{"compound": "TaCrC", "space_group": "P3m1, trigonal", "method": "r²SCAN", "remark": "doubtful: the cells may be in different spin or electronic states, so their differences needn't come from the stated change", "lowest Γ-point phonon frequency excluding acoustic modes (imaginary reported as negative) [cm^-1]": 188.8}
{"compound": "InGa₂AlSb₄", "space_group": "C2/m, monoclinic", "method": "GGA-PBEsol", "lowest Γ-point phonon frequency excluding acoustic modes (imaginary reported as negative) [cm^-1]": 46.14}
{"compound": "In₄BAs₅", "space_group": "R3m, rhombohedral", "method": "PET-OMat-S (machine-learned potential)", "lowest Γ-point phonon frequency excluding acoustic modes (imaginary reported as negative) [cm^-1]": 32.22}
{"compound": "TiTa₂Nb₃", "space_group": "P4/mmm, tetragonal", "system": "+3% [110] uniaxial strain, lateral dimensions fixed", "method": "HSE", "lowest Γ-point phonon frequency excluding acoustic modes (imaginary reported as negative) [cm^-1]": 37.12}
{"compound": "SnGeSeTe", "space_group": "R3m, rhombohedral", "system": "under an applied pressure of 1.5 GPa", "method": "GGA-PBEsol", "lowest Γ-point phonon frequency excluding acoustic modes (imaginary reported as negative) [cm^-1]": 66.82}
{"compound": "KAgGeCl6", "space_group": "F-43m", "method": "LDA+SOC", "lowest Γ-point phonon frequency excluding acoustic modes (imaginary reported as negative) [cm^-1]": -124.9}
{"compound": "Ba₃OSe₂", "space_group": "P-3m1, trigonal", "method": "SevenNet-0 (machine-learned potential)", "lowest Γ-point phonon frequency excluding acoustic modes (imaginary reported as negative) [cm^-1]": -48.89}
{"compound": "Tl₂HSCl", "space_group": "P4mm, tetragonal", "method": "PET-OMat-S (machine-learned potential)", "lowest Γ-point phonon frequency excluding acoustic modes (imaginary reported as negative) [cm^-1]": -148.3}
{"compound": "germanium phosphide (GeP)", "space_group": "R3m, rhombohedral", "method": "optB88-vdW", "lowest Γ-point phonon frequency excluding acoustic modes (imaginary reported as negative) [cm^-1]": 68.34}
{"compound": "Sc₃Co₆ZnIn₂", "space_group": "C2/m, monoclinic", "method": "GGA-PBEsol", "lowest Γ-point phonon frequency excluding acoustic modes (imaginary reported as negative) [cm^-1]": 75.88}
{"compound": "BaCaMg", "space_group": "I4mm, tetragonal", "system": "-1% (110) biaxial strain", "method": "PET-OMat-S (machine-learned potential)", "lowest Γ-point phonon frequency excluding acoustic modes (imaginary reported as negative) [cm^-1]": 83.55}
{"compound": "CuBiZrS4", "space_group": "Imma", "system": "at 2 GPa", "method": "r²SCAN", "lowest Γ-point phonon frequency excluding acoustic modes (imaginary reported as negative) [cm^-1]": 39.56}
{"compound": "δ-tungsten mononitride", "space_group": "P-6m2, hexagonal", "system": "+2% (10-10) biaxial strain", "method": "vdW-DF3-opt2", "lowest Γ-point phonon frequency excluding acoustic modes (imaginary reported as negative) [cm^-1]": 420.4}
{"compound": "SrH2CdO2Cl2", "space_group": "P3m1", "method": "HSE", "lowest Γ-point phonon frequency excluding acoustic modes (imaginary reported as negative) [cm^-1]": 38.53}
{"compound": "HfV₃N₄", "space_group": "Pmm2, orthorhombic", "method": "GGA-PBEsol", "lowest Γ-point phonon frequency excluding acoustic modes (imaginary reported as negative) [cm^-1]": 181.2, "EPC constant λ": 0.474, "conduction-electron mean free path at 300 K [nm]": 2.788}
{"compound": "Ge₂N₂O", "space_group": "Cmc2₁, orthorhombic", "system": "uniaxial strain ∥ [010]: +2%", "method": "r²SCAN", "lowest Γ-point phonon frequency excluding acoustic modes (imaginary reported as negative) [cm^-1]": 143.9, "average electronic part of the relative permittivity": 3.832, "n_∞ (orientational average)": 1.958, "experimental value": "Ge2N2O (phase not stated): refractive index 1.8 (film, GeO2 layer nitrided by long ammonia anneal)"}
{"compound": "BaSr2GaO", "space_group": "P4/mmm", "method": "SevenNet-0 (machine-learned potential)", "lowest Γ-point phonon frequency excluding acoustic modes (imaginary reported as negative) [cm^-1]": 53.68}
{"compound": "TiPt₂Al", "space_group": "Fm-3m, cubic", "system": "same cell size and shape as TiCu₂Al", "method": "PET-OMAD-S (machine-learned potential)", "lowest Γ-point phonon frequency excluding acoustic modes (imaginary reported as negative) [cm^-1]": 65.48}
{"compound": "TiAuAl", "space_group": "F-43m, cubic", "method": "GGA-PBEsol", "lowest Γ-point phonon frequency excluding acoustic modes (imaginary reported as negative) [cm^-1]": 227.8, "birefringence n_∥ − n_⊥ relative to the optic axis": 0.000}
{"compound": "LaAuAl₆", "space_group": "P4/mmm, tetragonal", "method": "PET-OMAD-S (machine-learned potential)", "lowest Γ-point phonon frequency excluding acoustic modes (imaginary reported as negative) [cm^-1]": 45.82}
{"compound": "LuTi₂Ga₄", "space_group": "I4/mmm, tetragonal", "system": "+3.6% [001] uniaxial strain, lateral dimensions fixed", "method": "PET-OMAD-S (machine-learned potential)", "lowest Γ-point phonon frequency excluding acoustic modes (imaginary reported as negative) [cm^-1]": 45.84}
{"compound": "2H-molybdenum ditelluride", "space_group": "P6₃/mmc, hexagonal", "system": "uniaxial strain ∥ [1-100]: -0.5%", "method": "rVV10", "lowest Γ-point phonon frequency excluding acoustic modes (imaginary reported as negative) [cm^-1]": 22.76, "average lattice thermal conductivity at 300 K [W/m·K]": 14.44, "in-plane (⊥ c) lattice thermal conductivity at 300 K [W/m·K]": 20.46, "κ_L,c(300 K) [W/m·K]": 2.403, "lattice thermal conductivity (κ_xx + κ_yy + κ_zz)/3 at 300 K with one isotope per element [W/m·K]": 15.34, "experimental value": "unstrained MoTe2 (P63/mmc): thermal conductivity 2.5 W/(m K) (single crystal, along c, 300 K, TDTR), thermal conductivity 19 W/(m K) (single crystal, in the basal plane, 300 K, beam-offset TDTR)"}
{"compound": "Y2AgCu", "space_group": "P4/mmm", "method": "HSE", "lowest Γ-point phonon frequency excluding acoustic modes (imaginary reported as negative) [cm^-1]": 43.26}
{"compound": "Hf₂ZrSSe₅", "space_group": "Cm, monoclinic", "system": "+1% (001) biaxial strain", "method": "MACE-MPA-0+D3(BJ) (machine-learned potential)", "lowest Γ-point phonon frequency excluding acoustic modes (imaginary reported as negative) [cm^-1]": 53.67}